Calculations on TaWMo2P4 [Pmm2] (-0.8% biaxial strain in the (001) plane) with revPBE+SOC yield a density of states N(E) averaged over approximately EF ± 0.2 eV of 0.373 states/eV per atom.
Calculations on V6SnSb [Pm-3] with PBE yield a density of states N(E) averaged over approximately EF ± 0.2 eV of 0.966 states/eV per atom, a G_Hill of 60.78 GPa, a VRH-averaged elastic modulus E of 162.8 GPa, a C11 of 294.4 GPa, a C12 of 106.0 GPa and a C44 of 44.99 GPa.
Calculations on Ti2ZrMoC4 [C2/m] (-1.5% biaxial strain in the (001) plane, other dimensions held) with LDA yield a density of states N(E) averaged over approximately EF ± 0.2 eV of 0.323 states/eV per atom, a total energy per atom referenced to zero strain of 11.23 meV per atom and an average in-plane stress (σxx + σyy)/2 (tensile > 0) of -12.00 GPa.
Calculations on Co3Fe [Pm-3m] with revPBE yield a density of states N(E) averaged over approximately EF ± 0.2 eV of 1.008 states/eV per atom, a spin polarisation of the electronic states near the Fermi level of -68.70 % and a largest atomic spin magnetic moment of 2.602 Bohr magnetons.
With PBEsol, we obtain for BaIn2Al2 [Imm2] (+3.6% biaxial strain in the (001) plane, other dimensions held) a density of states N(E) averaged over approximately EF ± 0.2 eV of 0.327 states/eV per atom, a total energy per atom referenced to zero strain of 19.60 meV per atom and an average in-plane stress (σxx + σyy)/2 (tensile > 0) of 3.161 GPa.
With PBE, we obtain for GdCo2GeSi [I4mm] a density of states N(E) averaged over approximately EF ± 0.2 eV of 0.666 states/eV per atom, a spin polarisation of the electronic states near the Fermi level of 8.06 % and a largest atomic spin magnetic moment of 6.792 Bohr magnetons.
Calculations on Ti3CN2 [Immm] with r²SCAN yield a density of states N(E) averaged over approximately EF ± 0.2 eV of 0.351 states/eV per atom.
Experimentally, Fe3Sn (P63/mmc) has an ordered moment of 2.2 μB (for Fe, saturation magnetisation). Calculations on Fe3Sn [P63/mmc] with PBEsol yield a density of states N(E) averaged over approximately EF ± 0.2 eV of 0.646 states/eV per atom, a spin polarisation of the electronic states near the Fermi level of -10.63 % and a largest atomic spin magnetic moment of 2.196 Bohr magnetons.